clinopyroxene magnesium metagermanate, +3% uniaxial strain along [001] by PBE => maximum first-shell bond length around oxygen 1.848 angstrom, average lateral strain -0.659 %
Sr2MgIrO6 (Fm-3m) by MACE-MPA-0 (machine-learned potential) => ΔEf -2.21 eV atom⁻¹
In3AlP2As2 (Cm), +3% biaxial strain in the (100) plane by HSE06@PBE => calculated electronic band gap 0.92 eV
cubic lanthanum aluminium oxide (Pm-3m), +2.25% biaxial strain in the (001) plane, other dimensions held by LDA (remark: without LO-TO splitting) => top zone-centre optical mode 692 1/cm
V2TaMoC4 (C2/m) by r2SCAN => DOS within ~0.2 eV of EF 0.429 states/eV per atom
Pb2SnTiO6 (P4mm), -4.5% biaxial strain in the (001) plane by PBE => a-axis lattice constant 5.414 angstrom, unit-cell parameter c 5.043 angstrom, volumetric mass density 7.606 g cm⁻³, mean nearest-neighbour distance 2.033 angstrom, minimum first-shell coordination distance d_min of Ti 1.741 angstrom, maximum first-shell bond length around titanium 1.741 angstrom
InGa3As2Sb2 (P3m1), +2.4% biaxial strain in the (0001) plane, other dimensions held by PBE => energy relative to the unstrained structure 10.97 meV/atom, average in-plane stress (tensile positive) 2.435 GPa
Na2O (Pn-3m) by RPBE => V/N 22.5 Å³ per atom [measured: Na2O (Fm-3m): volume = 14.25 Å³/atom (diffraction)]
L10 NiFe (P4/mmm), +1.5% uniaxial strain along [100] by LDA (VWN) => DOS within ~0.2 eV of EF 0.704 states/eV per atom, avg. Fermi velocity vF 4.197 10⁵ m/s, electron spin polarization in an energy window around EF -25.75 %, largest on-site spin moment 2.490 μB [measured: unstrained Fe0.5Ni0.5 (alloy, Fm-3m): ordered moment = 2.54 μB (single crystal, for Fe, 300 K, disordered, neutron scattering)]
Mg3ZnO4 (R-3m), -1% uniaxial strain along [11-20] by r2SCANh => calculated electronic band gap 4.75 eV
3C-carborundum, -1.5% biaxial strain in the (110) plane by GFN1-xTB (tight binding) => energy relative to the unstrained structure 7.502 meV/atom, average in-plane stress (tensile positive) -7.247 GPa
PtNi4 (R-3m) by rVV10 => magnetic moment per atom 0.60 Bohr magnetons per atom
Cu2InAlO4 (C2/m), -1% biaxial strain in the (010) plane by PBE+U+D3 => average electron effective mass 0.47 mₑ
HfWTi2Si4 (Pm) by PBE => DOS within ~0.2 eV of EF 0.542 states/eV per atom
w-boron nitride, +1% uniaxial strain along [1-100] by LDA => softest optical mode frequency at q = 0 (negative if unstable) 473.5 1/cm, direction-averaged optical dielectric constant 4.578 [measured: unstrained BN (phase not stated): electronic permittivity = 4.5 (optical dielectric constant)]
Pb3HfTi2O9 (Pm) by r2SCAN => calculated electronic band gap 2.39 eV
Mn3Cu3SbP2 (P-6) by PBE (remark: not the ground state) => V/N 14.0 Å³ per atom
Ti2TaNbAl12 (Pmmm), -1% uniaxial strain along [100] by SevenNet-l3i5 (machine-learned potential) => energy relative to the unstrained structure 0.210 meV/atom, σ (uniaxial, tension positive) -0.417 GPa
O3-type sodium cobalt oxide, at 10 GPa by SCAN (remark: doubtful) => average electron effective mass 1.22 mₑ
Sc2CO (R-3m), +1.6% biaxial strain in the (0001) plane by LDA => DOS within ~0.2 eV of EF 0.070 states/eV per atom
GeBi3SbTe7 (P3m1) by r2SCAN+rVV10 => ΔEf -0.20 eV atom⁻¹
HfMoN2 (P-3m1) by SevenNet-l3i5 (machine-learned potential) => bulk modulus 349 GPa
GeSi9C4 (Cm), +1.5% biaxial strain in the (100) plane by PET-MAD-S 1.6 (machine-learned potential) => V/N 14.3 Å³ per atom
InGa3Se3S (P3m1), +3% uniaxial strain along [1-100] by r2SCAN+rVV10 => V/N 25.2 Å³ per atom